| Formula | Space group | System | Functional | Volume per atom [A^3/atom] | lab value |
|---|---|---|---|---|---|
| V3Ti5Si8 | Cmmm | +2% uniaxial strain along [001] | DFT (r2SCAN) | 13.9 | - |
| NbTaC2 | P-6 | - | CHGNet 0.3.0 (machine-learned potential) | 12.3 | - |
| ZnCdSeS | Pmm2 | -2% biaxial strain in the (001) plane | LDA+U | 22.4 | - |
| NbScSi | Fmmm | - | DFT (PBEsol) | 17.2 | - |
| 4H-Ge | P63/mmc | started as P63/mmc | GFN1-xTB (tight binding) | 24.4 | Ge (Fd-3m): volume = 22.63 Å³/atom (diffraction) |
| NbTaP2 | P-6m2 | at 16 GPa | PET-OMAD-S (machine-learned potential) | 14.4 | - |
| Pt2CuIn | P4/mmm | - | MACE-MPA-0 (machine-learned potential) | 15.9 | - |
| GaAlO3 | Cm | +0.75% biaxial strain in the (001) plane | SevenNet-l3i5 (machine-learned potential) | 10.4 | - |
| Li8SiGeO8 | Amm2 | - | DFT (PBEsol) | 9.3 | - |
| ReMoS4 | P-3m1 | at 1 GPa | DFT (LDA) | 16.3 | - |
| W2MoSe9 | Cmmm | - | DFT (r2SCAN) | 32.2 | - |
| Al2PAs | P3m1 | -3% uniaxial strain along [0001] | DFT (PBE) | 21.8 | - |
| Th2SbN2 | I4/mmm | -1% biaxial strain in the (001) plane | DFT (r2SCAN) | 22.5 | unstrained Th2SbN2 (I4/mmm): volume = 22.25 Å³/atom (diffraction) |
| MoW | Cmme | at 6 GPa | vdW-DF-cx | 15.4 | - |
| In2B3Sb5 | R3m | - | DFT (PBEsol) | 23.2 | - |
| HfTiO4 | C2/m | +0.8% biaxial strain in the (001) plane | PET-OMAD-S (machine-learned potential) | 12.6 | - |
| Sn2Pb3Se2Te3 | I4mm | - | PET-OMat-S (machine-learned potential) | 32.6 | - |
| Nb4Hf3C3N4 | Cm | +1% uniaxial strain along [010] | DFT (r2SCAN) | 11.4 | - |
| hcp iridium | P63/mmc | -2% biaxial strain in the (0001) plane | PET-MAD-S 1.6 (machine-learned potential) | 14.0 | unstrained Ir (Fm-3m): volume = 14.15 Å³/atom (diffraction) |
| Mg2HfTiO6 | Fm-3m | - | DFT (r2SCAN) | 12.1 | - |
| Ti2CoCu | P4/mmm | +1% biaxial strain in the (100) plane | SevenNet-0 (machine-learned potential) | 13.7 | - |
| NiIrSr2O6 | I4/m | at 12 GPa | DFT (PBE) | 11.5 | - |
| Ga2AlSb3 | I-4m2 | - | DFT (PBEsol) | 29.2 | - |
| Zn3Sb2 (trizinc diantimonide) | Pn-3m | at 4.5 GPa | DFT (PBEsol) | 22.7 | - |